Simulation summary

We ran rMS-RPBEl on W3Si2 in P4/mbm and found that its volume is 14.3 Å³/atom.
When In₄NP₂As in R3m, rhombohedral is calculated with PBEsol, the volume is 23.4 Å³/atom.
We ran HSE06 on LaSiAl in P63/mmc and found that its volume is 22.8 Å³/atom.
We ran r2SCAN on Li₃PO₄ in I4̄2m, tetragonal and found that its volume is 9.6 Å³/atom. In experiments on Li3PO4 (Pnma), the volume is 9.85 Å³/atom (diffraction).
We ran MACE-MPA-0 (machine-learned potential) on Ba₄Ga₄AlSi₃ in I4̄2m, tetragonal and found that its volume is 27.7 Å³/atom.
When Ti₃SnO₈ in C222, orthorhombic is calculated with HSE06, the volume is 11.9 Å³/atom.
We ran r2SCAN+SOC on ZnPtSn in F4̄3m, cubic and found that its volume is 19.5 Å³/atom.
When Ga₃SeS₂ in P1̄, triclinic is calculated with r2SCAN+D3(BJ), the volume is 22.6 Å³/atom.
We ran r2SCAN on CrW₃Sb₈ in P422, tetragonal (remark: not the ground state) and found that its volume is 21.2 Å³/atom.
When TaVWRu in P4mm, tetragonal (-4.5% uniaxial strain along [110]) is calculated with rVV10, the volume is 15.5 Å³/atom.
We ran PBEsol on ZrGeO₄ in Cmmm, orthorhombic (-1.5% biaxial strain in the (001) plane) and found that its volume is 10.9 Å³/atom. In the lab, unstrained ZrGeO4 (I41/a) shows a volume of 10.41 Å³/atom (diffraction).
We ran r2SCAN on BaMgTe₂ in Cmcm, orthorhombic and found that its volume is 37.0 Å³/atom.
When KNa₂Au₃SbAs in R3m, rhombohedral is calculated with PBEsol, the volume is 24.5 Å³/atom.
We ran HSE06 on HfZrNbN₂ in R3m, rhombohedral and found that its volume is 13.4 Å³/atom.
When NbNi in P4/mmm, tetragonal is calculated with vdW-DF3-opt2, the volume is 14.0 Å³/atom.
When Ca₂VO₃ in Immm, orthorhombic (+1.6% uniaxial strain along [010]) is calculated with r2SCAN+D3(BJ), the volume is 12.2 Å³/atom.
When BaPb3Se4 in Cmmm is calculated with PBEsol, the volume is 30.1 Å³/atom.
When Sc₂InGa₂N₅ in I4mm, tetragonal is calculated with r2SCAN, the volume is 11.0 Å³/atom.
We ran HSE06+D3(BJ) on PbCl₄ in C2/c, monoclinic (at 3 GPa) and found that its volume is 25.1 Å³/atom. When PbCl4 (C2/c) at ambient pressure is measured, the volume is 30.40 Å³/atom (150 K, diffraction).
When TiCu₂Al in Fm3̄m, cubic (+1.6% biaxial strain in the (001) plane) is calculated with optB88-vdW, the volume is 13.8 Å³/atom. In experiments on unstrained TiCu2Al (Fm-3m), the volume is 13.66 Å³/atom (diffraction).
We ran r2SCAN on SrCu2SiSe4 in I-42m and found that its volume is 22.9 Å³/atom.
When PdPtNi₂ in P4/mmm, tetragonal is calculated with HSE06, the volume is 13.6 Å³/atom.
When Ba₄Li₃AgP₄ in Imm2, orthorhombic is calculated with PBEsol, the volume is 24.7 Å³/atom.
We ran vdW-DF2 on Nb₃TiC₂Ge₂ in P3m1, trigonal and found that its volume is 15.2 Å³/atom.